Calculated properties

## NaCl-type calcium selenide
GW (G0W0 from PBE) results
calculated band gap: 3.6 eV
measured: band gap = 3.85 eV

## tetragonal silicon disulfide (space group #122), +1.6% biaxial strain in the (001) plane
revPBE+D3(BJ) results
remark: doubtful: it relaxed to a cell whose proportions differ from the given one's by over 8%
energy relative to the unstrained cell: 0.781 meV/atom
mean in-plane stress, positive in tension: 0.386 GPa